Simulation summary

Compound, Symmetry, Functional, Remark, Enthalpy of formation [eV per atom], experimental value
TiAuAl, "P-6m2, no. 187", HSE06, -, -0.48, -
MoInOCl4, "C2, no. 5", r²SCAN, doubtful: it includes the strain energy of another functional's geometry, -1.31, -
Mg2InHf3Ir6, "Immm, no. 71", AM05, doubtful: it includes the strain energy of another functional's geometry, -0.72, -
ZnSe, "P6_3/mmc, no. 194", HSE06, doubtful: it includes the strain energy of another functional's geometry, -0.53, "ZnSe (F-43m): formation enthalpy = -170 kJ/mol, or -0.881 eV per atom (give or take 0.022, at room temperature, by oxide-melt solution calorimetry)"
GdScCu2O2Te2, "P4mm, no. 99", PBEsol, -, -1.77, -
MoCoNi2Al2, "I4/mmm, no. 139", r²SCAN, doubtful, -0.41, -
Au4In2Sn3BiSb2, "I-42m, no. 121", r²SCAN+SOC, -, -0.05, -
SrZrP2O8, "C2/m, no. 12", SOGGA, doubtful: it includes the strain energy of another functional's geometry, -2.87, -
KBiTe2, "R-3m, no. 166", LDA, -, -0.65, -
MnAu2, "I4/mmm, no. 139", OFR2, -, -0.16, -
Ag2Li2ZrO4, "C2/m, no. 12", r²SCAN+D3(BJ)-ATM, doubtful: it includes the strain energy of another functional's geometry, -1.91, -
Ca2ZnPtN, "P4/mmm, no. 123", PET-OMat-S (machine-learned potential), -, -0.63, -